First-principles data

DFT-LDA predicts that tetragonal bismuth oxyselenide (Bi2O2Se) (I4/mmm) has a computed gap between filled and empty levels of 0.175 eV.

HSE06 hybrid DFT predicts that the (110) face of chalcopyrite copper indium diselenide (I-42d) (6.1 Å thick film) has an ionization potential of 5.8 eV. In the lab, CuInSe2 (I-42d) shows an ionisation energy of 5.65 eV (single crystal, (011) face, photoelectron spectroscopy).

PBE+D3(BJ) gives a two-dimensional (2D) nanosheet of rhombohedral BiSbSTe2 (R3m) (3L) a mean distance to the nearest neighbour of 2.929 Å, a height between the outermost atoms of 26.64 Å and a mean spacing of the layers of 9.711 Å.

r2SCAN meta-GGA predicts that the (11-20) face of L11 PtCu (R-3m) (5.5 Å thick film) (remark: doubtful: it includes the strain energy of another functional's geometry) has a surface energy of 2.1 J/m².

EAM (force field) predicts that the (100) surface of WMo5 (P2/m) (5.4 Å film) has a surface energy of 2.8 J/m².

PET-OMat-S (machine-learned potential) gives the (100) surface of Si2CN4 (Aea2) (11.1 Å film) a surface energy of 1.2 J/m².

r2SCAN meta-GGA predicts that a neutral Al vacancy (site 3 of 4) in InAl2N3 (P3m1) (48-atom cell) has a mean outward shift of the defect site's first shell of neighbours of 0.197 Å and a largest shift of a host atom of 0.269 Å.

r2SCAN meta-GGA predicts that S substituting for P in Al3PAs2 (P3m1) (1 in 4) has a lattice constant a of 3.973 Å, a lattice constant c of 9.646 Å, a mean distance from the doped site to its 4 nearest neighbours of 2.470 Å and a change in volume per atom of -0.462 %.

DFT-LDA predicts that the (110) face of orthorhombic Fe2PtPd (Pmmm) (8.7 Å thick film) (remark: doubtful: it includes the strain energy of another functional's geometry) has a surface energy of 2.5 J/m².

PET-MAD-S 1.6 (machine-learned potential) gives Si substituting for P (Si_P) (4-fold site) in rhombohedral InBP2 (R3m) (substituted fraction x = 1/14) a substitution energy of 1.5 eV.

optB88-vdW gives a two-dimensional (2D) nanosheet of orthorhombic WMoSe4 (Pmma) (3L) a computed smallest direct gap of 1.227 eV. Experiment gives bulk WMoSe4 (alloy, P63/mmc) a smallest direct gap of 1.56 eV (optical absorption at room temperature).

DFT (PBE) gives Cd substituting for Cu (Cd_Cu) in hexagonal SrCuP (P6_3/mmc) (dopant: Cd, 12.5%) (remark: doubtful) a density of states within about 0.4 eV of the Fermi level of 0.223 states/eV per atom.

MACE-MPA-0 (machine-learned potential) predicts that a neutral native Al interstitial (Al_i) in trigonal Ga5AlAs6 (P3m1) (36 atoms per supercell, pure elements as reference) has a formation energy of 2.0 eV.

r2SCAN meta-GGA gives the (11-20) face of ilmenite cadmium metastannate (5.5 Å thick film) an ionization potential of 6.9 eV.

r2SCAN meta-GGA predicts that the (001) face of tetragonal zinc sulphide (ZnS) (P4_2/mnm) (11.4 Å thick film) has an ionization potential of 6.3 eV. As measured, ZnS (phase not stated) has an ionisation energy of 7.5 eV (photothreshold).

HSE06 hybrid DFT gives the (100) surface of InGaAlSb3 (Imm2) (4.4 Å film) a computed band gap of 1.5 eV.

PW91 predicts that tetragonal selenium monosulfide (SeS) (P4/mmm) has a density of states within about 0.4 eV of the Fermi level of 0.489 states/eV per atom.

SCAN predicts that a neutral native Ta interstitial (Ta_i) in trigonal TaNbC (P3m1) (27 atoms per supercell) has a density of states within about 0.4 eV of the Fermi level of 0.355 states/eV per atom.

DFT (PBE) gives the (110) face of orthorhombic AlB2P3 (Cmc2_1) (15.5 Å thick film) a computed band gap of 0.9 eV.

SevenNet-l3i5 (machine-learned potential) predicts that the (10-10) surface of Mo3TlTe3 (P63/m) (8.4 Å film) has a surface energy of 0.1 J/m².

r²SCAN+rVV10 predicts that a neutral O vacancy (V_O) in tausonite (STO) (40 atoms per supercell) has a computed widest gap near the Fermi level of 2.337 eV and a computed gap between filled and empty levels of 0.000 eV. In experiments on undoped SrTiO3 (Pm-3m), the band gap is 3.2 eV (298 K).

MACE-MPA-0 (machine-learned potential) gives the (100) face of matlockite-type SrFCl (4.2 Å thick film) a surface energy of 0.2 J/m².

DFT (PBE) predicts that monoclinic HfNb2C3 (C2/m) has a shortest distance between two atoms of 2.226 Å.

DFT (PBEsol) gives a neutral O vacancy (V_O) (site 2 of 2) in orthorhombic tin dioxide (SnO2) (Cmmm) (-2.4% biaxial strain in the (110) plane, 24-atom supercell) a computed widest gap near the Fermi level of 1.221 eV and a computed gap between filled and empty levels of 1.221 eV. In the lab, SnO2 (P42/mnm) shows a band gap of 3.7 eV (n-type).

r²SCAN+rVV10 gives monoclinic iridium diselenide (IrSe2) (C2/m) a density of states within about 0.4 eV of the Fermi level of 0.259 states/eV per atom.

DFT (PBEsol) predicts that a thin film exposing the (100) face of Y2Sc3N5 (approximately 10 Å thick, {211} in cubic notation) has an ionization potential of 3.1 eV.

DFT-LDA predicts that the (111) face of cubic TiGa3 (Pm-3m) (4.5 Å thick film) has a density of states within about 0.2 eV of the Fermi level of 0.925 states/eV per atom.

DFT (PBEsol) predicts that rhombohedral Al2CS (R3m) (remark: doubtful: it includes the strain energy of another functional's geometry) has a formation energy of -0.4 eV per atom.

DFT-LDA predicts that monoclinic BaPbSn2F8 (C2/m) has a computed band gap of 3.8 eV.

BLYP+D3(BJ) predicts that orthorhombic CdZnTe2 (Pmn2_1) (remark: doubtful: it includes the strain energy of another functional's geometry) has a formation energy of -0.3 eV per atom.

PBE+D3 predicts that the (11-20) face of wurtzite cadmium sulphide (P6_3mc) (8.3 Å thick film) (remark: doubtful: it includes the strain energy of another functional's geometry) has a surface energy of 0.5 J/m².

DFT (PBEsol) predicts that trigonal InGaNSb (P3m1) has a lattice constant a of 3.875 Å and a lattice constant c of 6.588 Å.